Computed values

Within PBEsol, SrHfNbVO₈ (space group #8) is found to have a static dielectric constant of 12.1.
Cs₂SrPb₂Se₄ (cesium strontium lead selenide) (space group #12) (ε_biax = -0.5% in the (001) plane) was studied in PBEsol (remark: doubtful), where its static dielectric constant equals 12.2.
pyrite-type SiN₂ was studied in r²SCAN+D3(BJ), where its static dielectric constant equals 10.5.
Within PBEsol, TaSbO₅ (space group #129) is found to have a static dielectric constant of 31.3.
ringwoodite (Mg₂SiO₄) (ε_biax = +1% in the (110) plane) was studied in PBEsol, where its static dielectric constant equals 8.2. Measurements on unstrained Mg2SiO4 (forsterite, orthorhombic, Pnma) find a static permittivity of 6.2.
Within PBEsol, Li₂Mg₂TlGaO₆ (space group #5) (ε_biax = +0.75% in the (001) plane) is found to have a static dielectric constant of 21.8.
Within PBEsol, ordered MgGe₀.₅Si₀.₅As₂ (space group #82) (same cell size and shape as Mg₂SnSiAs₄) (remark: doubtful) is found to have a static dielectric constant of 14.5.
Within PBEsol, Li2LaBiSe4 (space group P2/m) is found to have a static dielectric constant of 48.5.
orthorhombic MgSiN2 (space group Pna21) (+1.2% uniaxial strain along [100]) was studied in PBEsol, where its static dielectric constant equals 8.8. In the lab, unstrained MgSiN2 (Pna21) shows a static permittivity of 10 (powder).
YAlCO (space group #166) was studied in PBEsol (remark: doubtful), where its static dielectric constant equals 22.5.
Within r2SCAN, the Cs-Mg-Bi compound CsMg₄Bi₃ (space group #123) (remark: doubtful) is found to have a static dielectric constant of 14.6.
Within LDA, Ca₃SiO₅ (space group #215) is found to have a static dielectric constant of 9.9.
Within r2SCAN, KAlSiO4 (space group I-4) (+3.6% biaxial strain in the (110) plane) is found to have a static dielectric constant of 6.2.
Within r2SCAN, YAlF₆ (yttrium aluminum fluoride) (space group #225) (biaxially strained by +3% in the (001) plane, cell otherwise fixed) is found to have a static dielectric constant of 5.7.
ordered Ba₀.₅Sr₀.₅ICl (space group #160) was studied in PBEsol, where its static dielectric constant equals 11.3.
ordered In₀.₅Al₀.₅BN₂ (space group #6) was studied in PBEsol, where its static dielectric constant equals 14.1.
InGaAlSb₃ (indium gallium aluminum antimonide) (space group #9) was studied in r2SCAN (remark: doubtful), where its static dielectric constant equals 14.9.
Within r2SCAN, tetragonal CaWO₄ is found to have a static dielectric constant of 10.3. In experiments on CaWO4 (I41/a), the static permittivity is 10 (ceramic, microwave frequency, sintered 1150 C).
Within r2SCAN, Ba₂MgF₆ (barium magnesium fluoride) (space group #139) is found to have a static dielectric constant of 12.5.
BeCdO₂ (beryllium cadmium oxide) (space group #122) (6 GPa) was studied in PBEsol+D3(BJ)-ATM, where its static dielectric constant equals 11.4.
Within PBEsol, Ga₂S₂Te (space group #109) (uniaxially strained by +1.5% along [100]) is found to have a static dielectric constant of 9.5.
Cs₂Ag₂HfSe₃S (space group #1) was studied in PBEsol, where its static dielectric constant equals 9.0.
KScSe₂ (potassium scandium selenide) (space group #164) was studied in r2SCAN, where its static dielectric constant equals 13.7.
Zn₃MoO₆ (zinc molybdenum oxide) (space group #146) (ε_biax = +2% in the (0001) plane) was studied in r²SCAN+D3(BJ)-ATM, where its static dielectric constant equals 27.1.